First-principles data

1. Be3P2 (space group Ia-3): DFT-r2SCAN electron band mass 0.30 m_0
2. beta-Sn3N4: PET-MAD-S 1.6 (machine-learned potential) average volume per atom 16.8 Å^3/atom
3. ZnCuO2 (space group P3m1): SevenNet-0 (machine-learned potential) stiffness matrix element C44 21.86 GPa, Voigt-Reuss-Hill Poisson ratio ν_VRH 0.413, longitudinal acoustic velocity (polycrystalline average) 5.264 km/s, isotropic aggregate VS 2.024 km/s, elastic-constant Debye temperature TD 298.0 K
4. Cd2AsPTe6 (space group P31m): PBE+D3(BJ) density 6.124 g/cm^3, avg. NN distance rNN 2.603 angstrom, lattice parameter a 7.025 angstrom, cell length c 6.955 angstrom, mean bond length between the As site and its 5 nearest neighbours 2.828 angstrom
5. Ga4Te2SeS (space group P3m1), -1.6% uniaxial strain along [11-20]: PBE+D3(BJ) average volume per atom 26.3 Å^3/atom
6. Cd3Pd (space group Pm-3m), lattice fixed to that of ZrCd3: DFT-PBE DOS near EF (about ±0.2 eV) 0.328 states/eV per atom, Fermi-surface average of vF 11.67 10⁵ m/s, GH 12.63 GPa, Hill Young's modulus EH 34.25 GPa, stiffness matrix element C11 49.22 GPa, stiffness matrix element C12 34.77 GPa
7. rutile GeO2 (space group P42/mnm): DFT-PBE lowest zone-center optical phonon frequency (negative if imaginary) 151.4 cm⁻¹
8. Sn4Cu (space group Ccce), (010)-plane biaxial strain: -3%: PET-MAD-S 1.6 (machine-learned potential) (remark: doubtful) average volume per atom 24.0 Å^3/atom
9. spinel Y2CdSe4 (space group Fd-3m): DFT-PBE hole effective mass mh* harmonically averaged over directions 0.345 m_0, GH 17.97 GPa, Hill Young's modulus EH 48.32 GPa, stiffness matrix element C11 68.36 GPa, stiffness matrix element C12 43.47 GPa
10. Ti2Na2Sb2O (space group I4/mmm), (001)-plane biaxial strain: +1.2%: DFT-PBE magnetic moment 0.07 μ_B/atom
11. Sn3Si4Ge7 (space group R3m), R3m atomic arrangement with 43% mixed pairs: DFT-PBEsol average volume per atom 24.2 Å^3/atom
12. V3WC4 (space group P-3m1): GFN1-xTB (tight binding) bulk modulus 195 GPa
13. cubic HfO2 (space group Fm-3m): DFT-r2SCAN computed Eg 3.98 eV [expt.: HfO2 (phase not stated): band gap 5.6 eV]
14. ScSbSTe2, sheet: DFT-PBE (remark: doubtful) ionization potential (IP) 5.64 eV
15. Co (space group Fm-3m): DFT-PBEsol bulk modulus 241 GPa [expt.: bulk modulus 182 GPa (300 K)]
16. CdAg (space group P4/mmm): RPBE DOS near EF (about ±0.2 eV) 0.277 states/eV per atom, Fermi-surface average of vF 13.98 10⁵ m/s